According to PET-MAD-S 1.6 (machine-learned potential), TiRuCN (Cm) has a bulk elastic modulus of 223 GPa. According to DFT (PBEsol), AuMn (Pm-3m) (remark: not the ground state; doubtful) has a bulk elastic modulus of 137 GPa. At the DFT (PBEsol) level, HAlO2 (Pa-3) shows a bulk elastic modulus of 221 GPa. In experiments on HAlO2 (phase not stated), the bulk modulus is 134 GPa. According to DFT (PBE), TiVGe2 (Pmm2) has a bulk elastic modulus of 135 GPa. At the PBE+D3(BJ) level, tsumoite (BiTe) shows a bulk elastic modulus of 41 GPa. According to SevenNet-l3i5 (machine-learned potential), Cs2AuBiBr6 (P4/mmm) has a bulk elastic modulus of 19 GPa. According to DFT (PBEsol), Ga4PAs2Sb (Pmm2) has a bulk elastic modulus of 68 GPa. According to SevenNet-l3i5 (machine-learned potential), SnSi3C4 (Amm2) has a bulk elastic modulus of 190 GPa. According to MEAM (force field), CoCu (P-6m2) has a bulk elastic modulus of 197 GPa. At the PET-OMat-S (machine-learned potential) level, Sn2Si4CGe5 (P3m1) shows a bulk elastic modulus of 64 GPa. At the DFT (PBE) level, CaCuO2 (P4/mmm) shows a bulk elastic modulus of 118 GPa. As measured, it has a bulk modulus of 96 GPa. According to MACE-MPA-0 (machine-learned potential), cubic PbHfO3 (Pm-3m) has a bulk elastic modulus of 172 GPa. Experimentally, PbHfO3 (orthorhombic perovskite, Pbam) has a bulk modulus of 142 GPa.